Computed values

Within optB88-vdW, cubic Cs2NaBiF6 [Fm-3m] is found to have a volume of 19.3 Å³/atom. When it is measured, the volume is 19.40 Å³/atom (diffraction).
Within CHGNet 0.3.0 (machine-learned potential), tetragonal BaPbNb<sub>2</sub>O<sub>6</sub> [P4mm, no. 99] (-1% biaxial strain parallel to (001)) is found to have a volume of 14.0 Å³/atom.
Within PBEsol, VMo2N3 [P-6m2] (+0.8% biaxial strain in the (11-20) plane) is found to have a volume of 9.5 Å³/atom.
Within PBEsol, orthorhombic Mn<sub>3</sub>CuZn<sub>4</sub> [Cmmm, no. 65] is found to have a volume of 12.6 Å³/atom.
Within LDA, monoclinic BiSbTe<sub>3</sub> [Cm, no. 8] is found to have a volume of 31.8 Å³/atom.
CaAgZn [C2/m] was studied in WC, where its volume equals 21.1 Å³/atom.
Within PET-MAD-S 1.6+D3(BJ) (machine-learned potential), trigonal BiTe [P-3m1, no. 164] (-2% biaxial strain parallel to (0001)) is found to have a volume of 34.3 Å³/atom. As measured, unstrained BiTe (P-3m1) has a volume of 33.89 Å³/atom (diffraction).
Within PET-MAD-S 1.6 (machine-learned potential), Cd4ZnS5 [Imm2] is found to have a volume of 24.1 Å³/atom.
Within LAK, Cu [Fm-3m] is found to have a volume of 12.2 Å³/atom. As measured, it has a volume of 11.81 Å³/atom (diffraction).
cubic MnCrGa<sub>2</sub> [Fm-3m, no. 225] was studied in LDA, where its volume equals 12.3 Å³/atom.
cubic Na<sub>3</sub>SbO<sub>4</sub> [P-43n, no. 218] (+2% biaxial strain parallel to (111)) was studied in r²SCAN+rVV10, where its volume equals 14.7 Å³/atom. In the lab, unstrained Na3SbO4 (P2/c) shows a volume of 12.21 Å³/atom (diffraction).
tetragonal RuCuAl<sub>4</sub> [P4/mmm, no. 123] (+1.5% biaxial strain parallel to (110)) was studied in PBE, where its volume equals 17.4 Å³/atom.
Within LDA, 2H-WSe2 [P63/mmc] (at 1.5 GPa) is found to have a volume of 19.1 Å³/atom. Experimentally, WSe2 (P63/mmc) at ambient pressure has a volume of 20.26 Å³/atom (diffraction).
Within PET-OMat-S (machine-learned potential), orthorhombic ZrNb<sub>3</sub>Si<sub>4</sub> [Pmm2, no. 25] is found to have a volume of 16.7 Å³/atom.
orthorhombic Ge<sub>4</sub>SSe<sub>2</sub>Te [Pmm2, no. 25] was studied in PBEsol, where its volume equals 22.4 Å³/atom.
antiperovskite Co3SnC [Pm-3m] (spins ferromagnetic) was studied in LDA (remark: doubtful), where its volume equals 10.6 Å³/atom.